When trigonal RbMgSbCl6 [P312] is calculated with PET-OMat-S (machine-learned potential) (remark: without LO-TO splitting), the top optical phonon is 281 cm-1.
We ran PET-OMat-S (machine-learned potential) on tetragonal silicon disulfide [I-42d] (+1% [100] uniaxial strain) (remark: without LO-TO splitting) and found that its top optical phonon is 528 cm-1. When unstrained SiS2 (bulk chain structure of edge-sharing tetrahedra, Ibam) is measured, the highest zone-centre phonon is 630 cm⁻¹ (Raman).